Simulation summary

1. RbGeBr₃ (space group P4/mbm, No. 127): r2SCAN+rVV10 volume 32 Å3/atom; vs measured: RbGeBr3 (Pna21): volume 34.80 Å³/atom (diffraction)
2. Pt₅Ga₂ (space group P4/mmm, No. 123): GGA-PBE volume 16 Å3/atom
3. Zr₅Ge₃ (space group P6₃/mcm, No. 193): r²SCAN volume 20 Å3/atom
4. Ca5Pb3 (space group P63/mcm): r2SCAN+rVV10 volume 33 Å3/atom